## N$_3$Sc$_2$Y (I4/mmm), +0.8% equibiaxial strain in (001)
DFT (PBEsol) results
density of states within about 0.2 eV of the Fermi level: 0.024 states/eV per atom
energy relative to the unstrained cell: 1.912 meV/atom
mean in-plane stress, positive in tension: 3.269 GPa

## AuPdZn$_2$ (Fm$\bar{3}$m)
DFT (PBEsol) results
density of states within about 0.2 eV of the Fermi level: 0.309 states/eV per atom
mean Fermi velocity: 11.43 10⁵ m/s

## TiTaSi4 (F222), +1.5% uniaxial strain along [100]
DFT (PBEsol) results
density of states within about 0.2 eV of the Fermi level: 0.252 states/eV per atom
energy relative to the unstrained cell: 3.418 meV/atom
uniaxial stress, positive in tension: 5.177 GPa

## Se$_2$Ti, 2D slab
r2SCAN meta-GGA results
density of states within about 0.2 eV of the Fermi level: 0.205 states/eV per atom

## Lu2SiGe (Pmn21), on the lattice of Ce2SiGe
DFT (PBE) results
density of states within about 0.2 eV of the Fermi level: 0.442 states/eV per atom

## CN$_2$Nb$_2$W (P3m1), uniaxial strain ε = -1.6% along [0001]
DFT (PBEsol) results
density of states within about 0.2 eV of the Fermi level: 0.217 states/eV per atom

## Zr2CoNiSi4 (Pm), +1.5% biaxial strain in the (001) plane, other dimensions held
DFT (PBEsol) results
density of states within about 0.2 eV of the Fermi level: 0.357 states/eV per atom
energy relative to the unstrained cell: 6.301 meV/atom
mean in-plane stress, positive in tension: 4.530 GPa

## NiSi (Pmmn)
DFT (PBE) results
density of states within about 0.2 eV of the Fermi level: 0.292 states/eV per atom
mean Fermi velocity: 5.628 10⁵ m/s

## HfGe (Fm-3m)
r2SCAN meta-GGA results
density of states within about 0.2 eV of the Fermi level: 0.220 states/eV per atom
mean Fermi velocity: 5.609 10⁵ m/s

## NbO$_4$Zr (P4/mmm), uniaxial [110] strain of +3.6%, laterally clamped
DFT (PBEsol) results
density of states within about 0.2 eV of the Fermi level: 0.722 states/eV per atom
energy relative to the unstrained cell: 20.01 meV/atom
uniaxial stress, positive in tension: 16.94 GPa

## GaGeScSe$_4$ (I$\bar{4}$m2)
DFT (PBEsol) results
density of states within about 0.2 eV of the Fermi level: 0.282 states/eV per atom

## InB3N2As2 (R3m)
DFT (PBEsol) results
density of states within about 0.2 eV of the Fermi level: 0.093 states/eV per atom

## AuCu$_2$Sn (F$\bar{4}$3m)
r2SCAN meta-GGA results
density of states within about 0.2 eV of the Fermi level: 0.220 states/eV per atom
mean Fermi velocity: 12.01 10⁵ m/s

## Pt$_2$TlZn (P4/mmm), constrained to the Pt$_2$CdZn lattice
DFT (PBEsol) results
density of states within about 0.2 eV of the Fermi level: 0.379 states/eV per atom
mean Fermi velocity: 6.072 10⁵ m/s

## ordered PtGe$_{0.5}$Si$_{0.5}$ (P4/mmm), 8 GPa
LDA (VWN) results
density of states within about 0.2 eV of the Fermi level: 0.474 states/eV per atom
mean Fermi velocity: 6.969 10⁵ m/s

## Co2CSe (Pmn21)
RPBE results
density of states within about 0.2 eV of the Fermi level: 0.696 states/eV per atom

## Al$_3$HfNi$_3$Zr$_2$ (Amm2), +0.75% equibiaxial strain in (001)
DFT (PBEsol) results
density of states within about 0.2 eV of the Fermi level: 0.484 states/eV per atom
energy relative to the unstrained cell: 1.443 meV/atom
mean in-plane stress, positive in tension: 1.850 GPa

## As$_3$I$_3$P$_2$Ti$_2$ (Cm), uniaxial strain ε = +1.5% along [010]
PBE+D3(BJ) results
density of states within about 0.2 eV of the Fermi level: 0.449 states/eV per atom
energy relative to the unstrained cell: 1.030 meV/atom
uniaxial stress, positive in tension: 0.835 GPa

## PtCoSi4 (R-3m)
DFT (PBEsol) results
density of states within about 0.2 eV of the Fermi level: 0.195 states/eV per atom

## C$_2$TiV (R$\bar{3}$m)
DFT (PBEsol) results
density of states within about 0.2 eV of the Fermi level: 0.421 states/eV per atom
mean Fermi velocity: 4.046 10⁵ m/s

## awaruite (FeNi$_3$)
r2SCAN meta-GGA results
density of states within about 0.2 eV of the Fermi level: 0.598 states/eV per atom
mean Fermi velocity: 3.807 10⁵ m/s
spin polarisation near the Fermi level: -56.52 %
largest spin moment on one atom: 3.167 μB
observed: ordered moment 2.75 μB (for Fe, neutron diffraction)

## Ge$_2$Pt$_6$Si (P$\bar{6}$2m), uniaxial strain ε = -1% along [1$\bar{1}$00]
r2SCAN meta-GGA results
density of states within about 0.2 eV of the Fermi level: 0.192 states/eV per atom

## Fe2IrNi5 (I4/mmm)
revTPSS results
density of states within about 0.2 eV of the Fermi level: 0.749 states/eV per atom
spin polarisation near the Fermi level: -36.81 %
largest spin moment on one atom: 2.967 μB

## Fe$_2$NiPt (Pmmm)
revTPSS results
density of states within about 0.2 eV of the Fermi level: 0.637 states/eV per atom
mean Fermi velocity: 4.226 10⁵ m/s
spin polarisation near the Fermi level: -50.57 %
largest spin moment on one atom: 2.831 μB

## Si$_2$SrZn$_2$ (P$\bar{3}$m1)
optB86b-vdW results
density of states within about 0.2 eV of the Fermi level: 0.551 states/eV per atom

## AsClTa (R3m)
DFT (PBEsol) results
density of states within about 0.2 eV of the Fermi level: 0.458 states/eV per atom

## CoNi$_2$Si$_6$ (Immm), +2.25% biaxial strain in (001), no Poisson relaxation
DFT (PBEsol) results
density of states within about 0.2 eV of the Fermi level: 0.173 states/eV per atom
energy relative to the unstrained cell: 15.36 meV/atom
mean in-plane stress, positive in tension: 8.073 GPa

## N$_4$Sc$_3$Ti (Pm$\bar{3}$m)
r2SCAN meta-GGA results
remark: doubtful
density of states within about 0.2 eV of the Fermi level: 0.161 states/eV per atom

## cubic CNb, -2.4% biaxial strain in (001), no Poisson relaxation
DFT (PBE) results
density of states within about 0.2 eV of the Fermi level: 0.341 states/eV per atom
mean Fermi velocity: 8.505 10⁵ m/s

## rock-salt ScN (Fm-3m), -3% biaxial strain in the (001) plane
BLYP results
density of states within about 0.2 eV of the Fermi level: 0.015 states/eV per atom
energy relative to the unstrained cell: 29.82 meV/atom
mean in-plane stress, positive in tension: -14.37 GPa

## orthorhombic GeNi (Pnma)
AM05 results
density of states within about 0.2 eV of the Fermi level: 0.300 states/eV per atom

## ordered W$_{0.5}$Mo$_{0.5}$N (Pmm2), uniaxial strain ε = +1.5% along [100]
DFT (PBE) results
density of states within about 0.2 eV of the Fermi level: 0.542 states/eV per atom
mean Fermi velocity: 5.276 10⁵ m/s
energy relative to the unstrained cell: 3.608 meV/atom
uniaxial stress, positive in tension: 7.440 GPa